Crystal & Space group & Case & Theory & Remark & Result & experiment \\
\hline
LiNbO$_{2}$S & Cc, No. 9 & - & r²SCAN & - & effective mass of electrons 0.66 m₀ & - \\
tungsten vanadium sulfide (WVS4) & - & 2D sheet & GGA-PBE & without LO-TO splitting & maximum zone-center phonon frequency (no LO-TO splitting) 412 1/cm & - \\
Hf$_{3}$TiVN$_{5}$ & Imm2, No. 44 & +1% uniaxial strain parallel to [010] & GGA-PBE & doubtful & electronic density of states near the Fermi level (within about 0.2 eV) 0.561 states/eV per atom; total energy per atom referenced to zero strain 1.648 meV/atom; uniaxial stress σ (positive in tension) 4.805 GPa & - \\
PbSrTi2O6 & P4mm & -3% uniaxial strain along [110] & PET-OMat-S (machine-learned potential) & doubtful: it relaxed to a cell whose proportions differ from the given one's by over 8% & cell volume per atom 13.4 Å3/atom & - \\
WMo$_{2}$ & Fmmm, No. 69 & +1.5% equibiaxial strain in (001), other strain components zero & RPBE & - & electronic density of states near the Fermi level (within about 0.2 eV) 0.558 states/eV per atom; average Fermi velocity 7.277 10⁵ m/s & - \\
layered LiMoO$_{2}$ & R-3m, No. 166 & - & GGA-PBEsol & - & lattice parameter along the a axis 2.755 angstrom; unit-cell parameter c 16.03 angstrom; mass per unit volume 6.377 g cm⁻³; avg. NN distance r$_{NN}$ 2.062 angstrom & a = 2.866, c = 15.474 Å (neutron powder diffraction) \\
K$_{2}$SrH$_{2}$Br$_{2}$ & P4/mmm, No. 123 & - & PBE+D3(BJ) & - & effective mass of electrons 0.75 m₀ & - \\
ilmenite LN & - & - & HSE06@PBE & - & calculated E$_{g}$ (direct) 5.906 eV & LiNbO3 (R3c): smallest direct gap 4.3 eV (single crystal, 298 K, direct transition) \\
Fe & I4/mmm & - & GGA-PBE & - & lattice parameter along the a axis 2.419 angstrom; unit-cell parameter c 3.680 angstrom; mass per unit volume 8.614 g cm⁻³; avg. NN distance r$_{NN}$ 2.419 angstrom & Fe (bc cubic, Im-3m): density 7.86 g/cm³ (293 K) \\
CrCoAs$_{2}$ & Pmc2$_{1}$, No. 26 & - & GGA-PBEsol & - & mass per unit volume 7.997 g cm⁻³; avg. NN distance r$_{NN}$ 2.341 angstrom; lattice parameter along the a axis 3.370 angstrom; b lattice parameter 5.956 angstrom; unit-cell parameter c 5.395 angstrom; ⟨d⟩ from the Co site to its 6 NNs 2.393 angstrom & - \\
MnP-type nickel monosilicide & Pnma, No. 62 & -1.6% (010) biaxial strain & r²SCAN & - & calculated energy band gap 0.00 eV & unstrained NiSi (Pnma): band gap 0 eV (a metal, no gap) \\
CrNbSe$_{4}$ & P-6m2, No. 187 & - & LDA & doubtful & electronic density of states near the Fermi level (within about 0.2 eV) 0.492 states/eV per atom & - \\